{"formula": "molybdenum diarsenide (MoAs2)", "sg": "No. 12", "case": "started as C2", "xc": "GGA-PBEsol", "calculated density [g/cm^3]": 8.203, "average nearest-neighbor distance [Å]": 2.535, "a-axis length [Å]": 9.046, "cell parameter along the b axis [Å]": 3.279, "c-axis lattice parameter [Å]": 7.681, "∠(a, c) of the conventional cell [deg]": 119.1, "measured": "a = 9.064, c = 7.718 Å (monoclinic, single crystal, X-ray diffraction, on the paper's own axes)"}
{"formula": "N2TaV", "sg": "No. 44", "xc": "r2SCAN meta-GGA", "calculated density [g/cm^3]": 11.05, "average nearest-neighbor distance [Å]": 2.134, "a-axis length [Å]": 2.866, "cell parameter along the b axis [Å]": 5.536, "c-axis lattice parameter [Å]": 4.926, "mean distance between the vanadium site and the 6 closest atoms [Å]": 2.149}
{"formula": "GeO8SiZr2", "sg": "No. 156", "xc": "GGA-PBEsol", "calculated density [g/cm^3]": 2.386, "average nearest-neighbor distance [Å]": 1.767, "a-axis length [Å]": 5.672, "c-axis lattice parameter [Å]": 10.27, "mean distance between the zirconium site and the 4 closest atoms [Å]": 1.926}
{"formula": "Hf2KSe6Y", "sg": "No. 38", "xc": "GGA-PBEsol", "calculated density [g/cm^3]": 5.732, "average nearest-neighbor distance [Å]": 2.697, "a-axis length [Å]": 10.27, "cell parameter along the b axis [Å]": 7.211, "c-axis lattice parameter [Å]": 7.502, "average distance from the Se site to its first coordination shell [Å]": 2.692}
{"formula": "Rb4CuPBr3", "sg": "P-6m2", "xc": "GGA-PBE", "calculated density [g/cm^3]": 2.955, "average nearest-neighbor distance [Å]": 3.137, "a-axis length [Å]": 10.16, "c-axis lattice parameter [Å]": 4.253, "mean distance between the phosphorus site and the 2 closest atoms [Å]": 2.126}
{"formula": "TaZrS4", "sg": "P2/m", "xc": "PBE+D3(BJ)", "calculated density [g/cm^3]": 5.581, "average nearest-neighbor distance [Å]": 2.484, "a-axis length [Å]": 5.731, "cell parameter along the b axis [Å]": 3.453, "c-axis lattice parameter [Å]": 6.020, "∠(a, c) of the conventional cell [deg]": 90.23}
{"formula": "half-Heusler AuMgSn", "xc": "GGA-PBEsol", "calculated density [g/cm^3]": 8.550, "average nearest-neighbor distance [Å]": 2.778, "a-axis length [Å]": 6.416, "mean distance between the gold site and the 8 closest atoms [Å]": 2.778, "measured": "a = 6.41 Å (diffraction)"}
{"formula": "Cd5SSe2Te2", "sg": "R3m", "xc": "GGA-PBEsol", "calculated density [g/cm^3]": 7.058, "average nearest-neighbor distance [Å]": 2.841, "a-axis length [Å]": 4.039, "c-axis lattice parameter [Å]": 50.32, "average distance from the Cd site to its first coordination shell [Å]": 2.881}
{"formula": "O6PbTi2Zr", "sg": "No. 123", "xc": "GGA-PBE", "calculated density [g/cm^3]": 6.813, "average nearest-neighbor distance [Å]": 2.085, "a-axis length [Å]": 3.904, "c-axis lattice parameter [Å]": 7.836, "mean distance between the zirconium site and the 12 closest atoms [Å]": 2.606}
{"formula": "CdMg2O4Zn", "sg": "No. 99", "xc": "rev-vdW-DF2", "calculated density [g/cm^3]": 5.082, "average nearest-neighbor distance [Å]": 2.049, "a-axis length [Å]": 3.921, "c-axis lattice parameter [Å]": 6.171, "mean distance between the zinc site and the 4 closest atoms [Å]": 1.983}
{"formula": "Ge2SbGaS5", "sg": "P3m1", "xc": "rev-vdW-DF2", "calculated density [g/cm^3]": 4.422, "average nearest-neighbor distance [Å]": 2.607, "a-axis length [Å]": 3.767, "c-axis lattice parameter [Å]": 15.19, "average distance from the S site to its first coordination shell [Å]": 2.675}
{"formula": "AlN4Sc3", "sg": "No. 187", "xc": "GGA-PBEsol", "calculated density [g/cm^3]": 3.652, "average nearest-neighbor distance [Å]": 2.090, "a-axis length [Å]": 3.621, "c-axis lattice parameter [Å]": 8.725, "mean distance between the scandium site and the 4 closest atoms [Å]": 2.110}
{"formula": "Sn3N4", "sg": "P63", "xc": "GGA-PBEsol", "calculated density [g/cm^3]": 5.904, "average nearest-neighbor distance [Å]": 2.029, "a-axis length [Å]": 8.829, "c-axis lattice parameter [Å]": 3.434, "shortest Sn nearest-neighbor distance [Å]": 2.024, "measured": "Sn3N4 (γ, spinel, Fd-3m): density = 7.42 g/cm³"}
{"formula": "zinc oxide (ZnO)", "sg": "No. 194", "xc": "PBE+D3(BJ)", "calculated density [g/cm^3]": 4.733, "average nearest-neighbor distance [Å]": 1.892, "a-axis length [Å]": 3.276, "shortest Zn nearest-neighbor distance [Å]": 1.892, "measured": "ZnO (zincite, P63mc): density = 5.66 g/cm³ (293 K)"}
{"formula": "Au2ZnGeS4", "sg": "I-42m", "xc": "GGA-PBEsol", "calculated density [g/cm^3]": 6.610, "average nearest-neighbor distance [Å]": 2.327, "a-axis length [Å]": 5.368, "c-axis lattice parameter [Å]": 11.51, "mean distance between the germanium site and the 4 closest atoms [Å]": 2.270}
{"formula": "Co2Pd", "sg": "No. 15", "xc": "GGA-PBEsol", "calculated density [g/cm^3]": 10.40, "average nearest-neighbor distance [Å]": 2.487, "a-axis length [Å]": 4.473, "cell parameter along the b axis [Å]": 7.682, "c-axis lattice parameter [Å]": 4.428, "∠(a, c) of the conventional cell [deg]": 109.8}
{"formula": "GeSi", "sg": "No. 8", "xc": "r2SCAN meta-GGA", "calculated density [g/cm^3]": 3.921, "average nearest-neighbor distance [Å]": 2.378, "a-axis length [Å]": 7.845, "cell parameter along the b axis [Å]": 7.842, "c-axis lattice parameter [Å]": 6.791, "∠(a, c) of the conventional cell [deg]": 125.3}
{"formula": "F8PbSr3", "sg": "No. 12", "xc": "GGA-PBEsol", "calculated density [g/cm^3]": 5.297, "average nearest-neighbor distance [Å]": 2.499, "a-axis length [Å]": 13.60, "cell parameter along the b axis [Å]": 4.101, "c-axis lattice parameter [Å]": 7.103, "∠(a, c) of the conventional cell [deg]": 99.98}
{"formula": "GeS4Sn", "sg": "No. 164", "xc": "rVV10", "calculated density [g/cm^3]": 4.019, "average nearest-neighbor distance [Å]": 2.547, "a-axis length [Å]": 3.619, "c-axis lattice parameter [Å]": 11.64, "mean distance between the sulfur site and the 3 closest atoms [Å]": 2.547}
{"formula": "rocksalt strontium telluride", "case": "+2.4% uniaxial strain along [001]", "xc": "GGA-PBE", "calculated density [g/cm^3]": 4.621, "average nearest-neighbor distance [Å]": 3.352, "d_min(Sr–first shell) [Å]": 3.352, "longest center-to-vertex distance in the Sr coordination polyhedron [Å]": 3.442, "mean strain normal to the load axis [%]": -0.298, "measured": "unstrained SrTe (rock-salt, Fm-3m): density = 4.83 g/cm³"}
{"formula": "CGe3Pb2Si2", "sg": "No. 6", "xc": "r2SCAN meta-GGA", "calculated density [g/cm^3]": 6.388, "average nearest-neighbor distance [Å]": 2.250, "a-axis length [Å]": 5.711, "cell parameter along the b axis [Å]": 3.984, "c-axis lattice parameter [Å]": 8.002, "∠(a, c) of the conventional cell [deg]": 90.30}
{"formula": "TaPdGe", "sg": "P4/nmm", "xc": "r2SCAN meta-GGA", "calculated density [g/cm^3]": 11.81, "average nearest-neighbor distance [Å]": 2.618, "a-axis length [Å]": 3.874, "c-axis lattice parameter [Å]": 6.742, "mean distance between the tantalum site and the 12 closest atoms [Å]": 2.814}
{"formula": "Li2AuPtCd4", "sg": "R3m", "xc": "GGA-PBE", "calculated density [g/cm^3]": 9.732, "average nearest-neighbor distance [Å]": 2.779, "a-axis length [Å]": 4.697, "c-axis lattice parameter [Å]": 22.92, "mean distance between the platinum site and the 14 closest atoms [Å]": 3.060}
{"formula": "Al3B2N3Sb2", "sg": "No. 160", "case": "at 4 GPa", "xc": "GGA-PBE", "calculated density [g/cm^3]": 4.778, "average nearest-neighbor distance [Å]": 1.905, "average distance from the N site to its first coordination shell [Å]": 1.827}